* Zn2CoF6 (Cmmm): r2SCAN+U volume 11.6 Å³/atom
* CoAgAs (P2_1/c): r2SCAN+rVV10 volume 14.6 Å³/atom
* CuSc2Te2F4 (C2/m): r2SCAN+rVV10 volume 20.1 Å³/atom
* ZnPdV2O6 (C2/m): r2SCAN+U volume 11.6 Å³/atom
* MnNb2N3 (P6_3/mmc): r²SCAN volume 10.3 Å³/atom
* Cs2NiO3 (Pbcm): r²SCAN volume 25.3 Å³/atom
* AlCrO4F (P2_12_12_1): r2SCAN+rVV10 volume 13.0 Å³/atom
* perovskite-type rubidium niobate (Amm2): r²SCAN volume 13.8 Å³/atom [measured: volume = 13.63 Å³/atom (300 K, diffraction)]
* CoSnF7 (P-1): r2SCAN+U+rVV10 volume 13.3 Å³/atom
* ScNb3C3 (Pm-3m): r²SCAN volume 12.8 Å³/atom
* AgBi2SbO6 (R-3m): r2SCAN+rVV10 volume 16.5 Å³/atom
* Fe2GaVO6 (R3): r2SCAN+U volume 10.0 Å³/atom